First-principles data

According to HISS, tetragonal Fe$_2$B has a density of states N(E) averaged over approximately E$_F$ ± 0.4 eV of 0.236 states/eV per atom, a spin polarization P close to the Fermi level of -1.25 % and a maximum local spin moment of 2.858 μ_B. Experimentally, Fe2B (I4/mcm) has an ordered moment of 1.9 μB (tetragonal CuAl2-type, for Fe).